DFT results

| Crystal | Space group | Case | Functional | Remark | Result | measured |
|---|---|---|---|---|---|---|
| La₂H₅ | I4₁/amd | (110)-oriented surface, film 9.7 angstroms in thickness | LDA | - | work function 2.25 eV | - |
| Rb4KF5 | I4/m | (110) surface, 12.4 Å film | SevenNet-0 (machine-learned potential) | - | surface energy 0.28 J/m² | - |
| Y3Cu2In3 | P-62m | (10-10) surface, 6.5 Å film | PET-OMat-S (machine-learned potential) | - | surface energy 1.15 J/m² | - |
| Y₂RhAl₄Ge₂ | I4/mmm | (001)-oriented surface, film 9.8 angstroms in thickness | r2SCAN+rVV10 | doubtful | work function 2.63 eV | - |
| In₂Ga₃AsSb₄ | R3m | (112̄0)-oriented surface, film 8.8 angstroms in thickness | HSE06 | - | ionization potential 4.98 eV | - |
| Ta₄Nb₅ | P3̄m1 | - | r2SCAN | - | volume 18.0 Å³ per atom | - |
| Ca₅Cu₂Cd | Fmmm | Li incorporated on the Cd sublattice, substituted fraction x = 1/4 | r2SCAN | - | density of states within about 0.4 eV of the Fermi level 0.668 states/eV per atom | - |
| Y₄PtGa₁₂ | Im3̄m | - | r2SCAN | - | lattice constant a 8.572 Å | a = 8.53 Å (X-ray diffraction) |
| Ta8Cr | I4/mmm | - | PBEsol | - | bulk modulus 211 GPa | - |
| Ag₄Cu₃ | I4mm | - | LDA | - | calculated band gap 0.00 eV | - |
| CsInF₃ | R3̄ | - | r2SCAN | - | hole mass (harmonic mean over directions) 1.437 m_e; shear modulus (Hill average) 5.25 GPa; Young's modulus (Hill average) 15.06 GPa; elastic constant C11 43.93 GPa; elastic constant C12 40.05 GPa; elastic constant C13 32.29 GPa | - |
| CoIn₆Bi₂ | P6̄2m | - | r2SCAN | - | volume 25.5 Å³ per atom | - |
| BaAg₂SnSe₃Te | P1 | Fe incorporated on the Sn sublattice, substituted fraction x = 1/4 | r2SCAN+rVV10 | doubtful: the moment doesn't fit the electron count, so bands are partly filled on this k-mesh | net spin moment of the cell 4.756 μB; largest spin moment on one atom 3.681 μB | - |
| BeP₂ | C2/c | Li incorporated on the Be sublattice (site 2 of 2), substituted fraction x = 1/8 | r2SCAN | - | lattice constant a 10.04 Å; lattice constant b 10.05 Å; lattice constant c 8.099 Å; mean distance from the doped site to its 4 nearest neighbours 2.304 Å; change in volume per atom 2.385 % | - |
| BaSnO₃ | Imma | Al incorporated on the Sn sublattice, substituted fraction x = 1/6 | r2SCAN | - | calculated widest gap near the Fermi level 2.027 eV; calculated gap between filled and empty levels 0.000 eV | undoped BaSnO3 (cubic perovskite, Pm-3m): band gap 3.0 eV (indirect, approximate) |
| gamma-WO₃ | - | Pd incorporated on the W sublattice (site 1 of 2), substituted fraction x = 1/8 | LDA | doubtful: it includes the strain energy of another functional's geometry | substitution energy 10.96 eV | - |
| orthorhombic SrCuO₂ | - | (100)-oriented surface, film 7.2 angstroms in thickness | r2SCAN | - | surface energy 1.01 J/m² | - |
| ScSe₅ | Cmcm | - | rVV10 | - | volume 26.6 Å³ per atom | - |
| wurtz-stannite Ag₂CdSiS₄ | - | - | r2SCAN | - | hole mass (harmonic mean over directions) 0.910 m_e; median energy of the optical transitions 6.207 eV | - |
| Ca2ZnO3 | Immm | (100) surface, 9.7 Å film | r2SCAN+D3(BJ)-ATM | - | ionization potential 4.00 eV | - |
| MnFe2Co2Ni7 | P4/mmm | Ga substituting for Fe, 1 in 8 | PBEsol | - | lattice constant a 3.479 Å; lattice constant c 10.59 Å; mean distance from the doped site to its 12 nearest neighbours 2.491 Å; change in volume per atom 0.190 % | - |
| Ta₄W₈PS₁₉Se₄ | P1 | - | OFR2 | - | density of states within about 0.4 eV of the Fermi level 0.410 states/eV per atom | - |
| MgZnS₂ | P3m1 | (112̄0)-oriented surface, film 7.8 angstroms in thickness | HSE12 | - | ionization potential 7.24 eV | - |
| ZrTiPd | P4/nmm | (001) surface, 10.5 Å film | PBEsol+DMFT | - | largest lasting moment of a d shell in the paramagnet 0.184 μB; largest instantaneous moment of a d shell 1.665 μB; mass enhancement of the quasiparticles 1.060 | - |
| Cu₂GeSeS₂ | Cc | - | TM | doubtful: it includes the strain energy of another functional's geometry | formation energy -0.24 eV per atom | - |
| ZrIr2Zn | Fm-3m | (110) surface, 4.4 Å film | r2SCAN | - | calculated band gap 0.00 eV | - |
| ScHf5N6 | C2/m | neutral Sc-on-Hf antisite (site 1 of 3), 36-atom cell, from the pure elements | r2SCAN | doubtful | formation energy -1.05 eV | - |
| YSc₅S₆ | C2/m | (010)-oriented surface, film 5.5 angstroms in thickness | PBEsol | - | surface energy 1.13 J/m² | - |
| stannite-type Cu₂ZnGeSe₄ | - | Sn incorporated on the Cu sublattice, substituted fraction x = 1/8 | PBEsol | - | substitution energy 1.60 eV | - |
| Mg2Pd5Au5 | C2/m | neutral Mg vacancy, 36-atom cell, from the pure elements | PBEsol | - | formation energy 3.02 eV | - |
| GeSi₅ | P6̄m2 | - | r2SCAN | - | lattice constant a 3.858 Å; lattice constant c 19.13 Å | - |
| TaMo₃ | P4/mmm | neutral vacancy on the Mo sublattice (site 1 of 4), 32-site supercell | PBEsol | - | density of states within about 0.4 eV of the Fermi level 0.636 states/eV per atom | - |